DFT results

Calculations on Mn1 O6 Sr2 V1 [P4/mmm] with GGA-PBE (remark: doubtful: it includes the strain energy of another functional's geometry) yield a formation energy from the elements of -2.7 eV atom⁻¹. With DFT-LDA, we obtain for ordered Ti0.75Zr0.25O2 [P-4m2] (remark: doubtful) a harmonic average of the effective mass of holes over crystal directions of 1.027 m_e. With GGA-PBEsol, we obtain for Au1 Rh1 Sn2 Zr2 [R3m] a conduction-band effective mass of 0.97 m_e. With r²SCAN, we obtain for tausonite (strontium titanium trioxide) (biaxial ε_∥ = -0.75%, (001) plane) (remark: doubtful) a harmonic average of the effective mass of holes over crystal directions of 1.191 m_e. With GGA-PBEsol, we obtain for Bi2 I1 O4 Pr1 [P4/mmm] (ε_[100] = -0.5%, uniaxial) a c-axis lattice parameter of 9.458 Å, a mass density of 8.416 g/cm3, a mean nearest-neighbour (NN) spacing of 2.441 Å, a min. Bi–1NN distance of 2.251 Å, a distance from bismuth to the furthest atom in its first coordination sphere of 2.259 Å and an average transverse strain of 0.186 %. Experiment gives unstrained Bi2 I1 O4 Pr1 (P4/mmm) a = 3.969, c = 9.619 Å (diffraction). Calculations on ZrCl4 [P2/c] (at 1.5 GPa) with GW (G0W0@PBE) yield a calculated band-gap energy of 5.6 eV. With GGA-PBEsol, we obtain for Au4 S4 Ti1 [I-42m] (remark: doubtful) an electronic density of states near the Fermi level (within about 0.2 eV) of 0.046 states/eV per atom. With optB88-vdW, we obtain for rock-salt HfN [Fm-3m] (+1.2% biaxial strain in the (001) plane) a lowest zone-center optical phonon frequency (negative if imaginary) of 460.3 cm^-1. Calculations on Ag1 Al1 Nb12 Pt2 [P2/m] with MACE-MPA-0 (machine-learned potential) yield a bulk modulus K of 171 GPa. Calculations on HfNbO4 [Pmmn] with MACE-MPA-0 (machine-learned potential) yield a lowest zone-center optical phonon frequency (negative if imaginary) of -137.4 cm^-1. With GGA-PBEsol, we obtain for Cd1 Cr1 Si1 [C2] a mass density of 6.480 g/cm3, a mean nearest-neighbour (NN) spacing of 2.474 Å, a length of lattice vector a of 4.733 Å, a unit-cell parameter b of 10.13 Å, a c-axis lattice parameter of 6.299 Å and a conventional-cell β of 101.5 deg. Calculations on As1 Fe1 Sb1 [Pmn2_1] (biaxial ε_∥ = -1%, (001) plane) with GGA-PBE yield a volume per atom of 17 A^3/atom. Calculations on GeSi7 [P-43m] (+2% uniaxial strain along [111]) with Tersoff (force field) (remark: without LO-TO splitting) yield a maximum zone-center phonon frequency (no LO-TO splitting) of 523 cm^-1. With GGA-PBEsol, we obtain for scandium orthoaluminate [R32] a calculated band-gap energy of 4.3 eV. Calculations on ordered Mg0.5Zn0.5Te [R-3m] with GGA-PBEsol yield an electronic density of states near the Fermi level (within about 0.2 eV) of 0.270 states/eV per atom and an average v_F of 4.486 10⁵ m/s. Calculations on ordered GeS0.25Se1.75 [C2] with r²SCAN yield a length of lattice vector a of 11.10 Å, a unit-cell parameter b of 5.955 Å, a c-axis lattice parameter of 11.21 Å, a mass density of 4.370 g/cm3, a mean nearest-neighbour (NN) spacing of 2.337 Å and a conventional-cell β of 116.1 deg. Calculations on HfTiO4 [P21212] with HSE yield a calculated band-gap energy of 4.3 eV. Measurements on HfTiO4 (orthorhombic, Pbcn) find an optical gap of 3.42 eV (nanostructure, nanocrystalline sputtered film, allowed indirect transition, optical transmission). Calculations on SnS2 [Fd-3m] with GGA-PBE (remark: doubtful: it includes the strain energy of another functional's geometry) yield a total energy with respect to the I-42d structure of -67.08 meV per atom. With PET-OMAD-S (machine-learned potential), we obtain for δ-molybdenum mononitride [P6_3mc] (ε_[0001] = +3.6%, uniaxial) a total energy per atom referenced to zero strain of 19.38 meV per atom and a σ_uniaxial (tensile > 0) of 17.46 GPa. Calculations on ordered In0.75Al0.25N [Pm] with GGA-PBE yield a min. In–1NN distance of 2.132 Å and a distance from indium to the furthest atom in its first coordination sphere of 2.241 Å. With GGA-PBE, we obtain for Ga3NP2 [P3m1] a lowest zone-center optical phonon frequency (negative if imaginary) of 71.47 cm^-1. With PBE+D3(BJ), we obtain for C3 Ge1 Si3 Sn1 [P3m1] a volume per atom of 14 A^3/atom. Calculations on Br3 Cs1 Cu2 [Cmcm] with GGA-PBEsol yield a harmonic average of the effective mass of holes over crystal directions of 1.866 m_e. Calculations on Al2AsSb [P-4m2] with PET-MAD-S 1.6 (machine-learned potential) yield a lowest zone-center optical phonon frequency (negative if imaginary) of 77.46 cm^-1.